crystal, symmetry, system, theory, remark, volume [Å³ per atom], measured
ordered Mg0.5Zn0.5O, "Pmn21, no. 31", -, GGA-PBE, -, 12.8, -
PtSiTi, "Pnma, no. 62", +2.4% biaxial strain in the (100) plane, GGA-PBE, -, 15.4, -
BiOF, R-3m, -, SevenNet-l3i5+D3(BJ) (machine-learned potential), -, 15.4, BiOF (P4/nmm): volume 14.57 Å³/atom (diffraction)
CHfNTa, "P3m1, no. 156", -, GGA-PBE, -, 11.9, -
Cr2Ge2O8Sr, "P-3, no. 147", -, PBE+U, -, 16.2, -
Mo3ReS8, "Pmm2, no. 25", +1% uniaxial strain along [010], PBE+D3(BJ), -, 17.3, -
HfO8SiTi2, "C2/m, no. 12", -, SevenNet-0+D3(BJ) (machine-learned potential), -, 10.3, -
rutile MoO2, P42/mnm, -, CHGNet 0.3.0 (machine-learned potential), -, 12.2, volume 11.02 Å³/atom (diffraction)
B2 MnNi, -, -, MEAM (force field), -, 11.7, volume 13.23 Å³/atom (diffraction)
manganese bismuth (MnBi), "P63/mmc, no. 194", +2.4% biaxial strain in the (0001) plane, SevenNet-l3i5 (machine-learned potential), -, 24.0, unstrained MnBi (P63/mmc): volume 24.50 Å³/atom (diffraction)
ordered Sn0.5Si0.5Se2, "C2, no. 5", -, SevenNet-l3i5 (machine-learned potential), -, 33.9, -
Sr3Ni2O5, Immm, -1.2% biaxial strain in the (100) plane, vdW-DF2, -, 14.6, -
InGaN2, P3m1, -, GFN1-xTB (tight binding), -, 15.0, -
Cr3O8ScZn, "P63mc, no. 186", -, PBE+U, -, 11.2, -
Ni, Fm-3m, -, GGA-PBE, -, 10.9, volume 10.94 Å³/atom (diffraction)
ordered Si0.5Ge0.5, "Imm2, no. 44", -, DFT-LDA, -, 20.6, -
Pd6GeSi2, P-6, +1.5% biaxial strain in the (0001) plane, GGA-PBE, -, 14.8, -
ErCuSn, F-43m, -, SevenNet-0 (machine-learned potential), -, 22.3, -
SnTe4W, "P3m1, no. 156", -, rVV10, -, 30.4, -
zinc metastannate (ZnSnO3), "R32, no. 155", +2% biaxial strain in the (0001) plane, GGA-PBEsol, -, 11.7, -
CuPt-ordered In0.5Ga0.5Sb, -, -, MACE-MPA-0+D3(BJ) (machine-learned potential), -, 31.7, -
In3Li5O4, "C2/m, no. 12", -, MACE-MPA-0 (machine-learned potential), doubtful: it relaxed to a cell whose proportions differ from the given one's by over 8%, 15.1, -
MoN2V, "Pmm2, no. 25", -, PET-OMat-S (machine-learned potential), -, 9.4, -
HgTe, I-4m2, -, r²SCAN, -, 35.6, HgTe (F-43m): volume 33.50 Å³/atom (diffraction)
CrCuO10V3, "C2/m, no. 12", -, PBE+U, -, 12.4, -
CuGa4Gd, "Cmcm, no. 63", -, PBE+U, -, 18.3, -
DyMn2Si2, "I4/mmm, no. 139", -, GGA-PBEsol, -, 15.0, -
titanium orthosilicate (TiSiO4), "C2, no. 5", +3% uniaxial strain along [001], rigid-ion Morse (force field), -, 18.9, -
L12 PdPt3, -, -, PET-OMat-S (machine-learned potential), -, 15.5, -
AuCu2In3, P-3m1, -, LAK, -, 21.5, -
4H-SiC, P63mc, -, Tersoff (force field), -, 10.4, SiC (R3m): volume 10.33 Å³/atom (diffraction)
rutile tin dioxide, "P42/mnm, no. 136", -, GGA-PBEsol, -, 12.2, volume 11.92 Å³/atom (diffraction)